Computed values

X1-Y2SiO5 by r2SCAN → phonon frequency ω of the mode with the highest Raman intensity 83 1/cm, percentage contribution of the strongest mode to the total integrated Raman intensity 11, Raman efficiency of the strongest peak 24 ×10⁻⁹ per cm per sr, Raman scattering efficiency integrated over the whole spectrum 230 ×10⁻⁹ per cm per sr, Tr(ε∞)/3 3.51 [expt.: Y2SiO5 (C2/c): electronic permittivity = 3.11 (least principal value, infrared generalized ellipsometry)]
BiAlO3 (space group Pcca) by r2SCAN → ε(0) 25.4 [expt.: BiAlO3 (rhombohedral, R3c): static permittivity = 94.2 (ceramic, 298 K)]
Ba(SCN)Cl (space group P21/m), electrons by r2SCAN with spin–orbit coupling → absolute Seebeck coefficient S(T = 300 K) at doping level N = 1e+18 cm⁻³ -608 μV K⁻¹, absolute Seebeck coefficient S(T = 300 K) at doping level N = 1e+19 cm⁻³ -410 μV K⁻¹, absolute Seebeck coefficient S(T = 300 K) at doping level N = 1e+20 cm⁻³ -223 μV K⁻¹, absolute Seebeck coefficient S(T = 300 K) at doping level N = 1e+21 cm⁻³ -79 μV K⁻¹
AgPdRhO4 (space group Imma), at 600 K by r2SCAN → third- to second-order force ratio F3/F2 in percent at classical thermal displacements 20, percent of heat-carrying phonon scattering due to four-phonon processes 11, coherences' conductivity κC as a percentage of total lattice thermal conductivity 14
Sr2CrNbO6 (space group C2/m) by r2SCAN+U → Sr-projected mean phonon frequency 127 1/cm, Cr-projected mean phonon frequency 325 1/cm, Nb-projected mean phonon frequency 268 1/cm, O-projected mean phonon frequency 416 1/cm
half-Heusler MgPdSb by PBEsol with spin–orbit coupling → Tc (μ* = 0.10) 0.17 K, Tc (μ* = 0.16) 0.00 K
SnVS3 (space group Pnma), for T = 300 K by r2SCAN+rVV10 (remark: metallic, and in good metals electrons carry most of the heat; the lattice part leaves out scattering by electrons, so may be too high) → lattice thermal conductivity (κl) along [100] 0.73 W m⁻¹ K⁻¹, lattice thermal conductivity along the b axis 2.1 W m⁻¹ K⁻¹, lattice part of the thermal conductivity along c 0.59 W m⁻¹ K⁻¹
Tl3ThF7 (space group Cmcm) by r2SCAN → RMS atomic displacement (Tl, a axis, 298 K) 0.177 Å, root-mean-square displacement of thallium atoms along b at 298 K 0.167 Å, Tl c-axis RMS displacement at 298 K 0.136 Å, RMS atomic displacement (Th, a axis, 298 K) 0.098 Å, root-mean-square displacement of thorium atoms along b at 298 K 0.094 Å, Th c-axis RMS displacement at 298 K 0.078 Å